DFT results

crystal, space group, observed, method, volume [Å³ per atom]
monoclinic K3NbO(HF2)F5, C2/c, volume = 16.28 Å³/atom (diffraction), DFT-r2SCAN, 16